[r2SCAN-L] Sc4InSiC2 (P-6m2): theoretical band gap Eg = 0.00 eV
[HSE06] AgGaMg2Te4 (No. 121), +1.5% uniaxial strain along [001]: theoretical band gap Eg = 2.15 eV
[r2SCAN+rVV10] Ca2P4SrZn2 (No. 12): theoretical band gap Eg = 0.00 eV
[GGA-PBEsol] Cl2KNa (No. 166): theoretical band gap Eg = 4.98 eV
[PBEsol+SOC] Co2In2Ni (No. 160): theoretical band gap Eg = 0.00 eV
[HSE12] HfSc2B6 (P6/mmm): theoretical band gap Eg = 0.00 eV
[HSE06] P2ScY2Zr (No. 71), +1.6% biaxial strain in the (001) plane, other dimensions held: theoretical band gap Eg = 0.00 eV
[r2SCAN+rVV10] YScP2 (P4/mmm): theoretical band gap Eg = 0.00 eV
[r²SCAN] Rb4Na2AsP (P-6m2): theoretical band gap Eg = 0.57 eV
[HSE06] AgCNS (No. 15), +4.5% shear strain between [010] and [100]: theoretical band gap Eg = 3.59 eV; vs expt.: AgCNS (C2/c): band gap 3.4 eV (powder, nanostructure, diffuse reflectance)
[r2SCANh+SOC] GaAsO4 (F-43m): theoretical band gap Eg = 4.71 eV
[HSEsol] Pt4V (No. 87): theoretical band gap Eg = 0.00 eV
[HLE17] S4Sn5Te (No. 166): theoretical band gap Eg = 0.36 eV
[HSE06] Ni5V (No. 65): theoretical band gap Eg = 0.00 eV
[LDA] AgAlTa (No. 74): theoretical band gap Eg = 0.00 eV
[r2SCANh] O6P2Pd (No. 53), -1.5% uniaxial strain along [100]: theoretical band gap Eg = 3.35 eV